GeSb2S4 in I-4m2 was studied in GGA-PBEsol, where its unit-cell edge length a equals 5.417 Å, its lattice parameter c equals 10.71 Å, its density equals 4.698 g cm⁻³ and its mean NN distance equals 2.681 Å.
HfZr2Ti3N6 in P3m1 ((11-20)-plane biaxial strain: -0.5%) was studied in GGA-PBE, where its unit-cell edge length a equals 3.125 Å, its lattice parameter c equals 15.19 Å, its density equals 7.578 g cm⁻³, its mean NN distance equals 2.180 Å, its shortest Hf nearest-neighbour distance equals 2.216 Å and its distance from hafnium to the furthest atom in its first coordination sphere equals 2.224 Å.
Within GGA-PBE, CaNiIn4 in Cmcm is found to have a unit-cell edge length a of 4.463 Å, a length of lattice vector b of 16.80 Å and a lattice parameter c of 7.390 Å. Experiment gives CaNiIn4 (Cmcm) a = 4.401, b = 16.549, c = 7.294 Å (diffraction, on the paper's own axes).
Within GGA-PBE, HfTiSi2O8 in Pm ((001)-plane biaxial strain: -1%) is found to have a unit-cell edge length a of 4.405 Å, a length of lattice vector b of 2.888 Å, a lattice parameter c of 9.174 Å, a density of 5.841 g cm⁻³, a mean NN distance of 1.854 Å and a shortest Ti nearest-neighbour distance of 1.910 Å.
Within GGA-PBEsol, KLaC2O6 in Cm (-1.5% biaxial strain in the (001) plane) is found to have a unit-cell edge length a of 6.270 Å, a length of lattice vector b of 5.103 Å, a lattice parameter c of 8.449 Å, a density of 3.762 g cm⁻³, a mean NN distance of 1.541 Å and a shortest C nearest-neighbour distance of 1.251 Å.
Mg2AsCl in R3m (+2.25% axial strain in the [0001] direction) was studied in GGA-PBE, where its unit-cell edge length a equals 4.372 Å, its lattice parameter c equals 20.17 Å, its density equals 2.372 g cm⁻³, its mean NN distance equals 2.551 Å, its shortest As nearest-neighbour distance equals 2.479 Å and its distance from arsenic to the furthest atom in its first coordination sphere equals 2.540 Å.
Within GGA-PBEsol, La2GaAl2As in Imm2 ((001)-plane biaxial strain: +0.8%) is found to have a unit-cell edge length a of 4.363 Å, a length of lattice vector b of 4.376 Å, a lattice parameter c of 14.63 Å, a density of 5.666 g cm⁻³, a mean NN distance of 2.721 Å and a shortest As nearest-neighbour distance of 2.474 Å.
Ba2HfZrO6 in P4/mmm (-1.5% axial strain in the [110] direction) was studied in GGA-PBEsol, where its unit-cell edge length a equals 4.144 Å, its lattice parameter c equals 8.351 Å, its density equals 7.415 g cm⁻³, its mean NN distance equals 2.238 Å, its shortest Ba nearest-neighbour distance equals 2.900 Å and its distance from barium to the furthest atom in its first coordination sphere equals 2.961 Å.
Sr3VO5 in I4/mcm was studied in PBE+U, where its unit-cell edge length a equals 6.977 Å and its lattice parameter c equals 11.48 Å.
Within GGA-PBEsol, CuCoNi2Al4 in Pmmm (+2% uniaxial strain along [010]) is found to have a unit-cell edge length a of 2.841 Å, a length of lattice vector b of 5.858 Å, a lattice parameter c of 5.737 Å, a density of 6.048 g cm⁻³, a mean NN distance of 2.478 Å and a shortest Cu nearest-neighbour distance of 2.527 Å.
LuScSi2O7 in C2 ((010)-plane biaxial strain: -1.6%) was studied in GGA-PBEsol, where its unit-cell edge length a equals 6.489 Å, its length of lattice vector b equals 8.772 Å, its lattice parameter c equals 4.627 Å, its density equals 5.005 g cm⁻³, its mean NN distance equals 1.720 Å and its shortest Si nearest-neighbour distance equals 1.621 Å.
thallium gallium telluride in I4/mcm (-4.5% axial strain in the [001] direction) was studied in GGA-PBEsol, where its unit-cell edge length a equals 8.469 Å, its lattice parameter c equals 6.461 Å, its density equals 7.585 g cm⁻³, its mean NN distance equals 2.789 Å, its shortest Te nearest-neighbour distance equals 2.642 Å and its distance from tellurium to the furthest atom in its first coordination sphere equals 2.642 Å. In the lab, unstrained TlGaTe2 (I4/mcm) shows a = 8.429 Å.
wurtzite magnesium telluride (under an applied pressure of 1.5 GPa) was studied in GGA-PBE, where its unit-cell edge length a equals 4.547 Å, its lattice parameter c equals 7.398 Å, its density equals 3.809 g cm⁻³, its mean NN distance equals 2.780 Å, its shortest Te nearest-neighbour distance equals 2.780 Å and its distance from tellurium to the furthest atom in its first coordination sphere equals 2.785 Å. Experiment gives MgTe (wurtzite, P63mc) at ambient pressure a = 4.53, c = 7.34 Å and a density of 3.85 g/cm³.
In2SbAs in P-4m2 (+1.5% uniaxial strain along [001]) was studied in GGA-PBE, where its unit-cell edge length a equals 4.519 Å, its lattice parameter c equals 12.98 Å, its density equals 5.342 g cm⁻³, its mean NN distance equals 2.766 Å, its shortest Sb nearest-neighbour distance equals 2.846 Å and its distance from antimony to the furthest atom in its first coordination sphere equals 2.849 Å.
Within GGA-PBEsol, ordered In1.5Ga0.5O3 in R3 ((0001)-plane biaxial strain: -3%) is found to have a unit-cell edge length a of 5.231 Å, a lattice parameter c of 14.68 Å, a density of 7.309 g cm⁻³, a mean NN distance of 2.024 Å, a shortest In nearest-neighbour distance of 2.085 Å and a distance from indium to the furthest atom in its first coordination sphere of 2.252 Å.
Within PBE+U, MgNi3Ir4O12 in Im-3 is found to have a unit-cell edge length a of 7.554 Å.
Within GGA-PBEsol, PtTa4C4Sn in P3m1 is found to have a unit-cell edge length a of 3.578 Å, a lattice parameter c of 14.05 Å, a density of 11.57 g cm⁻³, a mean NN distance of 2.137 Å, a shortest Pt nearest-neighbour distance of 2.519 Å and a distance from platinum to the furthest atom in its first coordination sphere of 2.670 Å.
Within GGA-PBE, ordered Ge0.5Si2.5N4 in Pm ((001)-plane biaxial strain: -1.5%) is found to have a unit-cell edge length a of 7.607 Å, a length of lattice vector b of 2.913 Å, a lattice parameter c of 7.782 Å, a density of 3.586 g cm⁻³, a mean NN distance of 1.742 Å and a shortest N nearest-neighbour distance of 1.725 Å.
Within r²SCAN, K2AgTaS4 in Fddd is found to have a unit-cell edge length a of 5.943 Å, a length of lattice vector b of 13.30 Å, a lattice parameter c of 22.72 Å, a density of 3.664 g cm⁻³ and a mean NN distance of 2.588 Å. Experimentally, it has a = 5.929, b = 13.197, c = 22.645 Å (diffraction, on the paper's own axes).
tin diselenide in Ibam (+1% axial strain in the [100] direction) was studied in r²SCAN+D3(BJ), where its unit-cell edge length a equals 6.434 Å, its length of lattice vector b equals 9.230 Å, its lattice parameter c equals 6.656 Å, its density equals 4.649 g cm⁻³, its mean NN distance equals 2.553 Å and its shortest Se nearest-neighbour distance equals 2.553 Å. Experimentally, unstrained SnSe2 (trigonal, P-3m1) has a density of 6.01 g/cm³.
Within rev-vdW-DF2, SnPtS2Se2 in P3m1 is found to have a unit-cell edge length a of 3.722 Å, a lattice parameter c of 11.04 Å, a density of 6.721 g cm⁻³, a mean NN distance of 2.558 Å, a shortest Sn nearest-neighbour distance of 2.619 Å and a distance from tin to the furthest atom in its first coordination sphere of 2.698 Å.
Within GGA-PBE, WO3 in P4/nmm is found to have a unit-cell edge length a of 5.366 Å, a lattice parameter c of 3.984 Å, a density of 6.712 g cm⁻³, a mean NN distance of 1.841 Å and a distance from oxygen to the furthest atom in its first coordination sphere of 1.914 Å. Experiment gives WO3 (P4/nmm) a = 5.303, c = 3.935 Å (diffraction). Experiment gives WO3 (P21/c) a density of 7.16 g/cm³.
K2MnS2 in Ibam was studied in GGA-PBEsol, where its unit-cell edge length a equals 6.787 Å, its length of lattice vector b equals 12.51 Å, its lattice parameter c equals 6.174 Å, its density equals 2.499 g cm⁻³, its mean NN distance equals 2.698 Å and its shortest S nearest-neighbour distance equals 2.405 Å. As measured, it has a = 6.932, b = 12.636, c = 6.179 Å (diffraction, on the paper's own axes).
Within GGA-PBE, LiDy3Cr2Co in Cmcm is found to have a unit-cell edge length a of 4.376 Å, a length of lattice vector b of 10.70 Å and a lattice parameter c of 12.89 Å.
Within GGA-PBE, DyMn3CoC in P6/mmm is found to have a unit-cell edge length a of 5.108 Å and a lattice parameter c of 6.844 Å.
Within GGA-PBE, Mg3P2 in Pn-3m is found to have a unit-cell edge length a of 6.020 Å, a density of 2.053 g cm⁻³ and a mean NN distance of 2.607 Å. In the lab, Mg3P2 (Pn-3m) shows a = 5.92 Å (diffraction). In the lab, Mg3P2 (Ia-3) shows a density of 2.055 g/cm³.
aluminum chloride in C2/m (under an applied pressure of 4 GPa) was studied in PBE+D3(BJ), where its unit-cell edge length a equals 5.769 Å, its length of lattice vector b equals 9.985 Å, its lattice parameter c equals 5.765 Å, its density equals 2.825 g cm⁻³, its mean NN distance equals 2.299 Å and its shortest Al nearest-neighbour distance equals 2.298 Å. In the lab, AlCl3 (C2/m) shows a = 5.914, b = 10.234, c = 6.148 Å (diffraction structure refinement, on the paper's own axes). In the lab, AlCl3 (C2/m) at ambient pressure shows a density of 2.44 g/cm³ (288 to 298 K).
SnAl2SiO6 in P-6m2 (under an applied pressure of 3 GPa) was studied in GGA-PBE, where its unit-cell edge length a equals 3.298 Å, its lattice parameter c equals 11.90 Å, its density equals 4.396 g cm⁻³, its mean NN distance equals 1.921 Å and its average Sn-site bond length (3 nearest neighbors) equals 1.904 Å.
Sn2Ge2SeTe3 in Pm was studied in rev-vdW-DF2, where its unit-cell edge length a equals 4.566 Å, its length of lattice vector b equals 4.256 Å, its lattice parameter c equals 11.87 Å, its density equals 6.080 g cm⁻³, its mean NN distance equals 2.759 Å and its β (conventional cell) equals 90.51 °.
Within r²SCAN, Sc2TaNbO8 in P2 (-1.5% uniaxial strain along [001]) is found to have a unit-cell edge length a of 4.855 Å, a length of lattice vector b of 5.712 Å, a lattice parameter c of 5.037 Å, a density of 5.846 g cm⁻³, a mean NN distance of 1.946 Å and a shortest O nearest-neighbour distance of 1.877 Å.
Within LDA, LiZnSb in P63mc (+1.2% uniaxial strain along [010]) is found to have a unit-cell edge length a of 4.362 Å, a lattice parameter c of 6.994 Å, a density of 5.642 g cm⁻³, a mean NN distance of 2.671 Å, a shortest Sb nearest-neighbour distance of 2.634 Å and a distance from antimony to the furthest atom in its first coordination sphere of 3.221 Å. Experimentally, unstrained LiZnSb (GaGeLi type, P63mc) has a density of 5.222 g/cm³. Experimentally, unstrained LiZnSb (P63mc) has a = 4.428, c = 7.154 Å (powder XRD).
Within GGA-PBEsol, molybdenum in Im-3m (under an applied pressure of 3 GPa) is found to have a unit-cell edge length a of 3.121 Å, a density of 10.48 g cm⁻³, a mean NN distance of 2.703 Å, a shortest Mo nearest-neighbour distance of 2.703 Å, a distance from molybdenum to the furthest atom in its first coordination sphere of 2.703 Å and a relative change in volume ΔV/V_0 of -1.039 %. In the lab, Mo (bcc, Im-3m) at ambient pressure shows a = 3.147 Å (powder, 298 K, filings annealed 1000 C for 3 h) and a density of 10.24 g/cm³ (293 K).